Simulation summary

Formula  Symmetry  Case  measured  Functional  Remark  Result
K1 P1 Zn1  P63/mmc  -  -  hybrid DFT (HSE06)  -  calculated direct band gap 1.67 eV
Nb1 S2 Sn1  P63/mmc  (0001)-oriented surface  -  DFT (r2SCAN)  -  specific surface energy 0.43 J/m^2
Nd1 Ni2 Sb2  P4/nmm  (101)-oriented surface  -  DFT (r2SCAN)  on (101), next to Nd and Ni  final-state energy for CH4 dissociation onto adjacent sites (r2SCAN) -0.43 eV
ScPt2In  Fm-3m  (110) surface  -  PET-MAD, on a structure that it relaxed and DFT didn't  -  MLIP adsorption energy E_ads of O at the MLIP-relaxed geometry -0.52 eV; E_ads(CO) from MLIP relaxation -1.21 eV; oxygen adsorption energy minus CO adsorption energy, relaxed and evaluated with a machine-learning interatomic potential 0.69 eV
C1 N1 V2  P63/mmc  -  -  r2SCAN+rVV10  -  average volume per atom 8.7 Å^3/atom
Br2 F4 Pb3  I4/mmm  -  -  DFT (r2SCAN)  -  crystal density 7.62 g/cm^3; ΔE vs. competing phases 5 meV per atom; atomization energy per atom 3.70 eV atom⁻¹
Pr1 Pt1  Cmcm  -  -  DFT (r2SCAN)  -  crystal density 11.30 g/cm^3; ΔE vs. competing phases -88 meV per atom; density of states at the Fermi energy 0.64 per eV per atom
AgCuS (silver copper sulfide)  Cmcm  -  -  DFT (r2SCAN)  -  bulk modulus B0 51 GPa
Ag/GaP(110)  -  -  -  DFT (PBEsol)  -  log10 of the gap-state density at midgap 14.53 per eV and cm²; work of separation W_sep 1.68 J/m^2; Fermi-level pinning factor S 0.083
LiOH (lithium hydroxide)  P4/nmm  -  formation enthalpy = -484.93 kJ/mol, or -1.6753 eV/atom (298.15 K)  DFT (r2SCAN)  -  formation energy from the elements -1.63 eV atom⁻¹
Au2 I4 Zn1  I41/a  -  -  r2SCAN+rVV10  -  formation energy from the elements -0.28 eV atom⁻¹
cubic perovskite rubidium cadmium fluoride  -  -  density = 4.971 g/cm³ (perovskite (cubic), 298 K, X-ray)  DFT (r2SCAN)  -  crystal density 4.92 g/cm^3; atomization energy per atom 3.60 eV atom⁻¹
Au1 In1 P1 Pt4  P4/mmm  (001)-oriented surface  -  DFT (r2SCAN)  -  specific surface energy 0.96 J/m^2
Cu2 P2 Th1  P4/nmm  -  -  DFT (r2SCAN)  -  crystal density 8.53 g/cm^3; atomization energy per atom 4.78 eV atom⁻¹; density of states at the Fermi energy 0.374 per eV per atom
Pt2Si3  P63/mmc  -  -  DFT (r2SCAN)  -  average volume per atom 15.9 Å^3/atom
Ba1 Mg2 Si2  I4/mmm  (101)-oriented surface  -  DFT (r2SCAN)  -  specific surface energy 0.87 J/m^2
OV⁰ in 3C-SiC at (+0.2, +0.2, −1)% strain  -  -  -  r2SCAN with broken-symmetry determinants  -  energy of the singlet state above the triplet 0.19 eV
ordered CsI0.5Cl0.5  Fm-3m  -  -  hybrid DFT (HSE06)  -  calculated electronic band gap 5.72 eV
Rh2 Th1  P63/mmc  (10-12)-oriented surface  -  DFT (PBE)  -  vacuum work function 3.47 eV
Ge4 Hf2 Ni3  Cmce  compare: mixture  -  DFT (LDA)  -  V_LDA 13.87 Å^3/atom; LDA-calculated formation enthalpy ΔHf at 0 K -0.610 eV atom⁻¹
NdVO4 (neodymium vanadate)  I41/amd  -  volume = 14.39 Å³/atom (diffraction)  DFT (PBEsol)  -  average volume per atom 14.3 Å^3/atom
Ca2 Ni8 Sr1 Y1  R3m  -  -  DFT (r2SCAN)  the magnetic order is undecided  site magnetic moment (max.) 0.23 μ_B; magnetic polarization J 0.08 T; absolute DOS spin polarization at EF 27 %; energy of the lowest non-ferromagnetic order relative to the ferromagnetic state 2 meV per magnetic atom
2H beta-gallium selenide  -  -  -  r2SCAN+rVV10  -  E_exf per unit area 15.0 meV/Å²; exfoliation energy per unit area without the van der Waals term 2.7 meV/Å²
KPbBiF6  Cmcm  -  -  r2SCANh  -  average volume per atom 16.6 Å^3/atom
LaZrSb  I4/mmm  -  -  r2SCAN+rVV10  -  crystal density 6.97 g/cm^3; ΔE vs. competing phases 51 meV per atom; atomization energy per atom 5.30 eV atom⁻¹; density of states at the Fermi energy 0.76 per eV per atom
half-Heusler MgAgAs  -  -  -  DFT (PBE)  -  formation energy from the elements -0.32 eV atom⁻¹
anatase titanium dioxide  I41/amd  -  smallest direct gap = 3.5 eV (anatase)  hybrid DFT (HSE06)  -  calculated direct band gap 3.99 eV
LAU-type SiGeO4 with 4 NH bridges  -  -  -  r2SCAN-D4  -  volumetric elastic modulus 25.7 GPa
Co2TiSi  Fm-3m  -  saturation moment per atom = 0.49 μB (L2_1)  DFT (r2SCAN)  -  magnetic moment per atom 0.50 μB/atom
Ac1 B3 O6  C2/c  -  -  hybrid DFT (HSE06)  -  calculated electronic band gap 7.21 eV
YAlO3 (yttrium orthoaluminate)  R-3c  -  -  TASK  -  calculated Eg^dir − Eg (TASK) 0.04 eV
P-doped Al8Ga28N36  -  -  -  VASP (PBE+U)  -  Et − Ev 0.1099 eV; Eb (hole capture) 0.0135 eV; log10 of the capture coefficient for holes -6.67 cm³/s; emission energy 3.43 eV